DFT results

* TiNiCoAl in F-43m, at 8 GPa: HSE volume 11.7 Å³ per atom
* YCaS$_{2}$ in P6$_{3}$/mmc, no. 194: r²SCAN volume 22.1 Å³ per atom
* ordered Cd$_{0.5}$Mg$_{0.5}$S in R3m, no. 160: vdW-DF-C09 volume 24.0 Å³ per atom
* ordered Mo$_{0.5}$W$_{2.5}$Pt in C2/m, no. 12: GGA-PBEsol volume 15.5 Å³ per atom
* Li$_{3}$SbS$_{4}$ in P$\bar{4}$3m, no. 215, -0.5% biaxial strain in the (001) plane: r²SCAN volume 21.6 Å³ per atom
* InCr$_{4}$ in I4/m, no. 87: GGA-PBEsol volume 12.8 Å³ per atom
* Li2O in Pnma, +1.6% uniaxial strain along [100]: r²SCAN volume 7.6 Å³ per atom [measured: unstrained Li2O (Fm-3m): volume = 8.18 Å³/atom (diffraction)]
* AlIn$_{5}$As$_{3}$Sb$_{3}$ in P3m1, no. 156: LDA volume 29.7 Å³ per atom
* GaCs$_{2}$Cl$_{5}$ in I4mm, no. 107: AM05 volume 36.0 Å³ per atom
* Al$_{2}$CuIr in Fm$\bar{3}$m, no. 225: WC volume 13.3 Å³ per atom
* Ga$_{2}$Fe$_{2}$YC in P4/mmm, no. 123, +1.5% biaxial strain in the (001) plane: SOGGA volume 13.4 Å³ per atom
* Y2S2Te in P-3m1: HSE volume 26.4 Å³ per atom
* TiNbC in P4/nmm, no. 129: rSCAN volume 13.7 Å³ per atom
* LaGe$_{2}$TaO$_{8}$ in I$\bar{4}$, no. 82: GGA-PBEsol volume 11.2 Å³ per atom
* HgNiYGe$_{2}$ in I$\bar{4}$m2, no. 119, +0.75% biaxial strain in the (001) plane: LDA volume 17.8 Å³ per atom
* SrThF6 in Fm-3m: r2SCAN+SOC volume 25.2 Å³ per atom
* NdNiSi3 in I4mm: HSE volume 16.3 Å³ per atom
* ordered Mg$_{0.2}$Zn$_{0.8}$S$_{0.8}$Se$_{0.2}$ in R3m, no. 160, +1% biaxial strain in the (0001) plane: r²SCAN volume 21.1 Å³ per atom
* PbHgCu$_{2}$Se$_{2}$Te$_{2}$ in Fmm2, no. 42: GGA-PBEsol volume 27.5 Å³ per atom
* NiPd$_{2}$Si$_{6}$ in P$\bar{3}$m1, no. 164: rSCAN volume 15.0 Å³ per atom
* PtSi$_{2}$ in Pnnm, no. 58: GGA-PBEsol volume 15.8 Å³ per atom
* stannite SnCdCu$_{2}$Se$_{4}$, -2.4% biaxial strain in the (100) plane: CHGNet 0.3.0 (machine-learned potential) volume 25.2 Å³ per atom [measured: unstrained SnCdCu2Se4 (I-42m): volume = 24.26 Å³/atom (diffraction)]
* LuInSe2 in Cm: HSE volume 27.9 Å³ per atom
* SnAgAu$_{2}$ in P4/mmm, no. 123: r²SCAN volume 19.4 Å³ per atom